Calculated properties

Formula; Space group; System; experiment; Functional; Remark; Result
Ge2STe; No. 8; -; -; GGA-PBEsol; -; volume 22.8 Å³ per atom
tetragonal barium dioxide; -; (110) plane strained biaxially by -1%; unstrained BaO2 (I4/mmm): highest zone-centre phonon 843 cm⁻¹ (powder, Raman); GGA-PBE; without LO-TO splitting; highest phonon wavenumber at q = 0 (without LO–TO splitting) 888 cm^-1
TaNbCN; P3m1; -; -; GGA-PBE; -; "average DOS within approximately ±0.2 eV of the Fermi level 0.622 states/eV per atom; average electron speed at the Fermi level 3.235 10⁵ m/s"
WTiC; No. 160; -; -; GGA-PBE; -; volume 12.8 Å³ per atom
purple plague (AuAl2); Fm-3m; +1.5% uniaxial strain along [001]; -; GGA-PBEsol; without LO-TO splitting; highest phonon wavenumber at q = 0 (without LO–TO splitting) 270 cm^-1
BaY2Mn2O7; I4/mmm; -; -; PBE+U; -; "a 3.938 Å; c 19.99 Å"
rock-salt tin(II) selenide; No. 225; -; volume 27.27 Å³/atom (diffraction); SevenNet-l3i5 (machine-learned potential); -; volume 27.8 Å³ per atom
K2TaNbO6; Pmm2; -; -; SevenNet-0 (machine-learned potential); -; volume 13.4 Å³ per atom
NaGaSSe; -; two-dimensional structure; -; BLYP; -; average DOS within approximately ±0.2 eV of the Fermi level 1.429 states/eV per atom
Sr2TiRuO6; No. 87; +3% [001] uniaxial strain, lateral dimensions fixed; -; r²SCAN; -; magnetic moment 0.20 Bohr magnetons per atom
Mg2Sn2SiO8; No. 12; -; -; MACE-MPA-0 (machine-learned potential); -; minimum optical phonon frequency ω_min at the Γ point (imaginary modes negative) -163.6 cm^-1
tungsten(IV) selenide (WSe2); -; two-dimensional structure; -; GGA-PBEsol; -; ionization potential (IP) 5.15 eV
AgGaOS; No. 160; -; -; LDA; -; volume 13.6 Å³ per atom
Zr2Ni8AgGa; No. 160; (0001) plane strained biaxially by -3%; -; TPSS; -; average DOS within approximately ±0.4 eV of the Fermi level 0.737 states/eV per atom
SrNi2O3; No. 59; -; -; r²SCAN; -; magnetic moment 0.00 Bohr magnetons per atom
ScVAs2; No. 166; (0001) plane strained biaxially by -0.8%; -; GGA-PBEsol; -; volume 17.6 Å³ per atom
CrWN2; Imm2; -; -; AM05; -; volume 9.1 Å³ per atom
magnesium ferrite (MgFe2O4); No. 141; -2.4% [100] uniaxial strain, lateral dimensions fixed; -; PET-OMat-S (machine-learned potential); doubtful; "strain energy per atom 5.387 meV per atom; σ_uniaxial (tensile > 0) -6.551 GPa"
HfTi4C2N3; No. 44; (001) plane strained biaxially by -1%; -; GGA-PBE; -; volume 10.2 Å³ per atom
SnHfO4; Cmmm; -; -; WC; -; calculated min. direct gap 1.913 eV
LiMn2F6; No. 150; -; -; r²SCAN; -; max. atomic spin moment m_s 4.510 μ_B
TlSnF3; Pm-3m; -; -; GGA-PBEsol; -; calculated bandgap 0.32 eV
ScInGa2O6; No. 146; (0001) plane strained biaxially by +1.5%; -; r²SCAN; doubtful; harmonic average of the effective mass of holes over crystal directions 2.336 m_0
anatase-type zirconium oxide; -; -; ZrO2 (phase not stated): transverse speed of sound 3660 m/s (ceramic, sample density 5.70 g/cm3); RPBE; -; "transverse acoustic velocity v_T in polycrystalline form 2.958 km s⁻¹; Debye temperature from elastic constants 404.9 K"
CdTeMoO6; No. 113; (001) plane strained biaxially by -1.2%; -; rev-vdW-DF2; -; "harmonic average of the effective mass of holes over crystal directions 1.808 m_0; strain energy per atom 2.510 meV per atom; mean biaxial stress (tension positive) -2.165 GPa"
Ba4CdO5; No. 139; -; -; WC; -; enthalpy of formation -2.47 eV atom⁻¹
Ga5BAs6; P3m1; +3% biaxial strain in the (10-10) plane; -; GFN1-xTB (tight binding); -; "strain energy per atom 14.22 meV per atom; mean biaxial stress (tension positive) 3.329 GPa"
gold monobromide (AuBr); -; two-dimensional structure; -; GGA-PBE; -; electron effective mass m* 1.75 m_0
SnSi4C5; No. 160; -1.6% [1-100] uniaxial strain; -; GGA-PBEsol; -; volume 11.3 Å³ per atom
Zr3N2O3; No. 36; (100) plane strained biaxially by +2%; -; GGA-PBEsol; -; "a 3.882 Å; lattice constant b 10.91 Å; c 10.94 Å; theoretical density 5.011 g cm⁻³; average nearest-neighbour interatomic distance 2.080 Å; shortest O nearest-neighbour distance 2.066 Å"
Mn2TeSe; No. 156; -; -; GGA-PBEsol; doubtful; "average DOS within approximately ±0.2 eV of the Fermi level 0.437 states/eV per atom; spin polarization P close to the Fermi level -49.57 %"
GeSiO4; P321; P321 order with 62% unlike pairs; -; r²SCAN; -; enthalpy of formation -2.38 eV atom⁻¹